Calculated properties

When a slab cut parallel to the (100) plane of titanium monoselenide (TiSe) (~10 Å thick, outermost Se replaced by S) is calculated with PBEsol, the density of states within about 0.2 eV of the Fermi level is 0.806 states/eV per atom.
When a N-for-O substitution (N_{O}) in alpha-quartz germanium dioxide (16.7% N substitution) is calculated with PBEsol, the net spin moment of the cell is 1 μB.
When ordered In0.5Ga0.5As(010) in Cm, No. 8 (4.1-Å-thick slab) is calculated with PBE, the calculated band gap is 1.66 eV. Measurements on In0.5Ga0.5As (alloy) find a band gap of 0.8 eV (polycrystal, 100 K, direct, n = 5e16 to 2.5e18 cm-3, photoconductivity).
When Cu7Ni in Fm-3m is calculated with vdW-DF-cx, the density of states within about 0.4 eV of the Fermi level is 0.358 states/eV per atom.
We ran PBE on TlCu2Te2(100) in I4/mmm, No. 139 (3.9-Å-thick slab) (remark: doubtful: it includes the strain energy of another functional's geometry) and found that its surface energy is 0.21 J/m².
When a P-for-C substitution (P_{C}) (site 3 of 5) in ordered Sn0.2Si0.8C in Cm, No. 8 (on 1 of 15 sublattice sites) is calculated with r2SCAN+rVV10, the substitution energy is 2.46 eV.
When the (110) face of wakefieldite (yttrium orthovanadate) (7.5-Å-thick slab) is calculated with PBEsol, the mean distance to the nearest neighbour is 1.803 Å, the distance between the film's outermost nuclei is 6.957 Å and the shortest distance between two atoms is 1.700 Å.
We ran PBEsol on PtRu5(010) in Pmmn, No. 59 (19.3-Å-thick slab) and found that its work function is 5.31 eV.
We ran MACE-MPA-0 (machine-learned potential) on the (100) surface of Na2HgO2 in I4/mmm (5.2 Å film) and found that its surface energy is 0.59 J/m².
We ran PBEsol on orthorhombic distrontium silicide(010) (7.7-Å-thick slab) (remark: doubtful: it includes the strain energy of another functional's geometry) and found that its surface energy is 0.68 J/m².
When ordered Mg0.25Hg0.5Zn0.25S in Pmm2, No. 25 is calculated with PBEsol, the shear modulus (Hill average) is 19.34 GPa, the Young's modulus (Hill average) is 52.69 GPa and the Poisson's ratio (Hill average) is 0.362.
When a Sb-for-Se substitution (Sb_{Se}) in ordered AlTe0.5Se0.5 in P63mc, No. 186 (on 1 of 8 sublattice sites) is calculated with HSEsol, the calculated widest gap near the Fermi level is 0.808 eV, the calculated gap between filled and empty levels is 0.000 eV, the net spin moment of the cell is 0.995 μB and the largest spin moment on one atom is 0.215 μB.
When a slab cut parallel to the (0001) plane of lead (Pb) (~15 Å thick, outermost Pb replaced by Sn) is calculated with PBEsol, the calculated band gap is 0.00 eV.
When a Bi-for-Sn substitution (Bi_{Sn}) in SnZnCdO4 in Pmma, No. 51 (on 1 of 4 sublattice sites) is calculated with PET-OMat-S (machine-learned potential), the substitution energy is 2.15 eV.
We ran revPBE on AlNi in P4/mmm and found that its density of states within about 0.4 eV of the Fermi level is 0.455 states/eV per atom, its Drude plasma energy (mean over directions) is 7.032 eV, its Drude plasma energy (in the basal plane) is 7.086 eV, its Drude plasma energy (along c) is 6.923 eV, its resistivity times mean free path, ρλ (mean over directions) is 7.473 10⁻¹⁶ Ω m² and its resistivity times mean free path, ρλ (in the basal plane) is 7.444 10⁻¹⁶ Ω m².
When hcp ruthenium in P63/mmc, No. 194 is calculated with EAM (force field), the volume is 13.6 Å³ per atom. In experiments on it, the volume is 13.57 Å³/atom (diffraction).